Calculated properties

Within PBEsol, olivine-type Mg2GeSe4 is found to have a calculated least direct gap of 1.53 eV. When it is measured, the band gap is 2.02 eV (orthorhombic, single crystal).

Within vdW-DF-cx, Be2SiO4 [R-3] is found to have a calculated least direct gap of 5.93 eV. Experiment gives it a band gap of 8.5 eV (single crystal, 300 K, estimate from VUV reflection and luminescence excitation spectra).